Computed values

We ran r²SCAN on Zr3Nb2Ga3 [P63/mcm] and found that its volume is 19 Å³/atom.

We ran HSE on Rh4ZnO8 [F-43m, no. 216] (no spin) and found that its volume is 12 Å³/atom.

We ran r²SCANh on Ga20Y11SbO48 [F222, no. 22] and found that its volume is 12 Å³/atom.

We ran r²SCAN on NiCo3As12 [R-3, no. 148] and found that its volume is 17 Å³/atom.

When Ni3NaO6 [C2/m, no. 12] is calculated with r²SCAN+U+rVV10, the volume is 11 Å³/atom.

When HgRb2H4 [Fddd, no. 70] is calculated with r²SCAN, the volume is 22 Å³/atom.

When Ta4CN3 [Fdd2, no. 43] is calculated with r²SCAN, the volume is 11 Å³/atom.

When AlIn3As4 [P-43m, no. 215] is calculated with r²SCAN+rVV10, the volume is 27 Å³/atom.

When SrSiN2 [C2/c, no. 15] is calculated with r²SCAN, the volume is 13 Å³/atom. As measured, SrSiN2 (P21/c) has a volume of 13.81 Å³/atom (diffraction).

When Pd3Pb3Bi4 [R-3] is calculated with r²SCAN+rVV10, the volume is 26 Å³/atom.

When NaBi4ReO10 [P-1] is calculated with HSE, the volume is 14 Å³/atom.

When Sn2Zr9C6Sb2 [P2/m, no. 10] is calculated with r²SCAN, the volume is 17 Å³/atom.

We ran r²SCAN+rVV10 on Zn9P2Se6 [Imm2] and found that its volume is 21 Å³/atom.

When AsS2 [C2221, no. 20] is calculated with r²SCAN+rVV10, the volume is 27 Å³/atom.

We ran HSE on Na2KGe3S6 [P-1, no. 2] and found that its volume is 27 Å³/atom.

When Ba2Pt2AgZn [P-4m2] is calculated with r²SCAN, the volume is 25 Å³/atom.